First-principles data

LDA run on LaSn2 (I41/amd, tetragonal) finished: lowest optical phonon at the zone centre (negative if imaginary) = 18.95 cm⁻¹
PBEsol run on VCuAl2 (P4/mmm) finished: volume = 13.3 Å³/atom
MVS run on Cr5Pt (Cmmm, orthorhombic) (remark: doubtful) finished: theoretical band gap = 0.00 eV
r²SCAN run on Co2PtGa3 (P4/mmm, tetragonal) finished: lattice constant a = 2.773 Å, lattice constant c = 9.836 Å, density = 11.46 g/cm³, mean distance to the nearest neighbour = 2.518 Å, mean distance from Pt to its 14 nearest neighbours = 2.838 Å
PBEsol run on NaScSTe (Cc, monoclinic) (remark: doubtful: it relaxed to a cell whose proportions differ from the given one's by over 8%) finished: transverse speed of sound in a polycrystal = 2.232 km/s, elastic Debye temperature = 252.5 K
r²SCAN run on Ti4Fe (I4/m, tetragonal), P = 12 GPa finished: volume = 14.2 Å³/atom
AM05 run on Li2BaSrSb2 (P-3m1) (remark: without LO-TO splitting) finished: top optical phonon = 348 cm-1
r²SCAN run on CuAuAgIn2 (P3m1) finished: density = 10.19 g/cm³, mean distance to the nearest neighbour = 2.715 Å, lattice constant a = 4.493 Å, lattice constant c = 5.576 Å, mean distance from the Cu site to its 11 nearest neighbours = 2.832 Å
HSE06 run on CaAgO2 (P4/mmm, tetragonal), same cell size and shape as SrAgO2 finished: lowest optical phonon at the zone centre (negative if imaginary) = -79.02 cm⁻¹
HSE06 run on SnMoS4 (Cm, monoclinic), (100)-plane biaxial strain: +3% finished: theoretical band gap = 0.00 eV
LDA run on hexagonal Li3P (P63/mmc, hexagonal), P = 9 GPa finished: theoretical smallest direct gap = 1.816 eV
rVV10 run on Pb3Bi2S6 (R-3m, rhombohedral) finished: bulk modulus = 45 GPa
LDA run on Al (R-3m, rhombohedral) finished: volume = 22.7 Å³/atom; vs experiment: Al (Fm-3m): volume 16.60 Å³/atom (diffraction)
PBEsol run on Ga3Al2N5 (I-4m2), at 6 GPa finished: lowest optical phonon at the zone centre (negative if imaginary) = 137.6 cm⁻¹, mean lattice thermal conductivity at 300 K = 112.4 W/(m K), lattice thermal conductivity across the c axis at 300 K = 134.1 W/(m K), mean lattice thermal conductivity at 300 K with a single isotope of each element = 123.3 W/(m K); vs experiment: Al0.4Ga0.6N (alloy, P63mc): thermal conductivity 25 W/(m K) (300 K, 0.7 um thick HVPE film on sapphire, 3-omega)
HISS run on beta-Ga2O3 (C2/m) finished: volume = 10.3 Å³/atom; vs experiment: volume 10.44 Å³/atom (273 K, diffraction)
QSGW run on CsGeH3 (R3m, rhombohedral) finished: theoretical band gap = 3.54 eV
r²SCAN run on V4MoAl (P4/mmm, tetragonal), P = 6 GPa finished: lowest optical phonon at the zone centre (negative if imaginary) = 102.5 cm⁻¹
r2SCAN+SOC run on Nb3Mo3IrAl (R3, rhombohedral) (remark: doubtful: the average over energy may be far from the value at the Fermi level itself, and can even change the other way) finished: density of states within about 0.2 eV of the Fermi level = 1.049 states/eV per atom
r²SCAN run on LaIrCo2 (R-3m, rhombohedral), same cell size and shape as LaFeCo2 (remark: without LO-TO splitting) finished: top optical phonon = 290 cm-1
r2SCAN+SOC run on A15 V3Ir, -1.5% axial strain in the [001] direction finished: density of states within about 0.2 eV of the Fermi level = 0.533 states/eV per atom, energy relative to the unstrained cell = 4.155 meV/atom, uniaxial stress, positive in tension = -6.636 GPa
r²SCAN run on scheelite-type CaMoO4 (I41/a), -2% biaxial strain in the (001) plane (remark: without LO-TO splitting) finished: top optical phonon = 905 cm-1; vs experiment: unstrained CaMoO4 (I41/a): highest zone-centre phonon 877 cm⁻¹ (Raman spectroscopy)
HSE06 run on LuScNb2O8 (Cm, monoclinic) finished: lowest optical phonon at the zone centre (negative if imaginary) = 66.44 cm⁻¹
r2SCAN+D3(BJ)-ATM run on W3S5Se (P3m1) finished: mean electron mass = 0.43 m_e
MS-PBEl run on Er2BiTe (R-3m), at 4.5 GPa finished: net moment = 1.32 μB/atom